{"compound": "PdPb2", "space_group": "I4/mcm", "method": "DFT (LDA)", "DOS near EF (about ±0.2 eV) [states/eV per atom]": 0.503}
{"compound": "aluminum orthoniobate (AlNbO4)", "space_group": "I-4m2, #119", "method": "DFT (PBEsol)", "softest optical mode frequency at q = 0 (negative if unstable) [cm⁻¹]": 171.1, "direction-averaged optical dielectric constant": 4.991, "polarization-averaged long-wavelength refractive index": 2.234}
{"compound": "calcium trisulfide (CaS3)", "space_group": "Aea2, #41", "system": "at the lattice parameters of SrS3", "method": "vdW-DF3-opt2", "computed min. direct gap [eV]": 0.830}
{"compound": "Rb3LuCl6", "space_group": "R-3", "method": "PET-OMat-S+D3(BJ) (machine-learned potential)", "formation enthalpy [eV atom⁻¹]": -2.4}
{"compound": "Al2PtRu", "space_group": "P4/mmm, #123", "method": "hybrid DFT (HSE06)", "remark": "doubtful: it includes the strain energy of another functional's geometry", "formation enthalpy [eV atom⁻¹]": -1.2}
{"compound": "Al2InMn", "space_group": "I4/mmm, #139", "method": "hybrid DFT (HSE06)", "remark": "doubtful", "softest optical mode frequency at q = 0 (negative if unstable) [cm⁻¹]": 101.4}
{"compound": "PbHfGe2O8", "space_group": "Cmm2, #35", "method": "DFT (r2SCAN)", "formation enthalpy [eV atom⁻¹]": -2.0}
{"compound": "Ag2MnSnSe4", "space_group": "I-42m", "method": "DFT (PBEsol)", "softest optical mode frequency at q = 0 (negative if unstable) [cm⁻¹]": 33.51}
{"compound": "Zn3Mg3S5Se", "space_group": "P3m1, #156", "method": "DFT (PBEsol)", "elastic stiffness constant C13 [GPa]": 41.98, "elastic stiffness constant C33 [GPa]": 111.1, "elastic stiffness constant C44 [GPa]": 18.03, "Poisson's ratio from the Hill-averaged bulk and shear moduli": 0.342, "isotropic aggregate VP [km/s]": 5.365, "transverse acoustic velocity vT in polycrystalline form [km/s]": 2.630}
{"compound": "MoTi3C2N2", "space_group": "Cmmm, #65", "method": "GFN1-xTB (tight binding)", "Voigt–Reuss–Hill shear modulus [GPa]": 111.4, "Young's modulus (Voigt–Reuss–Hill average) [GPa]": 287.2, "Poisson's ratio from the Hill-averaged bulk and shear moduli": 0.289, "isotropic aggregate VP [km/s]": 7.697, "transverse acoustic velocity vT in polycrystalline form [km/s]": 4.191, "θD from the mean sound velocity [K]": 656.2}
{"compound": "CuLi5", "space_group": "P4/mmm, #123", "method": "DFT (PBEsol)", "DOS near EF (about ±0.2 eV) [states/eV per atom]": 0.433}
{"compound": "SnCd2SSe2", "space_group": "P3m1, #156", "system": "at the lattice parameters of Cd2ZnSSe2", "method": "DFT (r2SCAN)", "computed min. direct gap [eV]": 1.040}
{"compound": "SrZrSb", "space_group": "I4/mmm", "method": "DFT (r2SCAN)", "V/N [Å3/atom]": 30}
{"compound": "γ-gallium monoselenide", "system": "uniaxially strained by +1.6% along [11-20]", "method": "PBE0", "computed min. direct gap [eV]": 2.365, "measured": "unstrained GaSe (R3m): band gap 2.0 eV"}
{"compound": "AlB2-type titanium diboride", "space_group": "P6/mmm, #191", "method": "WC", "V/N [Å3/atom]": 8, "measured": "volume 8.55 Å³/atom (diffraction)"}
{"compound": "NiAs-type MgSe", "space_group": "P63/mmc", "method": "DFT (PBEsol)", "V/N [Å3/atom]": 20}
{"compound": "CuCd2Pt3", "space_group": "P-3m1, #164", "method": "MACE-MPA-0 (machine-learned potential)", "formation enthalpy [eV atom⁻¹]": -0.2}
{"compound": "Al4CuPdLa2", "space_group": "Amm2, #38", "method": "hybrid DFT (HSE06)", "remark": "without LO-TO splitting", "top zone-centre optical mode [cm⁻¹]": 343}
{"compound": "SnAuCu", "space_group": "R-3m, #166", "method": "PET-MAD-S 1.6 (machine-learned potential)", "remark": "without LO-TO splitting", "top zone-centre optical mode [cm⁻¹]": 192}
{"compound": "AlCdBa", "space_group": "I4/mmm, #139", "system": "at the lattice parameters of BaMgAl", "method": "DFT (r2SCAN)", "mean nearest-neighbour (NN) spacing [Å]": 3.122, "average distance from the Cd site to its 4 nearest neighbors [Å]": 2.869}
{"compound": "B-type scandium sesquioxide", "space_group": "C2/m, #12", "system": "uniaxially strained by +0.75% along [001]", "method": "HISS", "computed min. direct gap [eV]": 6.386, "measured": "unstrained Sc2O3 (cubic, Ia-3): band gap 6.0 eV"}
{"compound": "α-Bi2SeO5", "space_group": "Aem2", "system": "-1.6% biaxial strain in the (100) plane", "method": "r²SCAN+D3(BJ)", "distance from oxygen to the furthest atom in its first coordination sphere [Å]": 2.431, "strain perpendicular to the (100) plane [%]": 1.420}
{"compound": "HfB", "space_group": "Cmcm", "method": "PET-OMAD-S (machine-learned potential)", "bulk modulus K [GPa]": 175}
{"compound": "HfAg2BeTe3Se", "space_group": "P1, #1", "method": "DFT (r2SCAN)", "computed Eg [eV]": 1.4}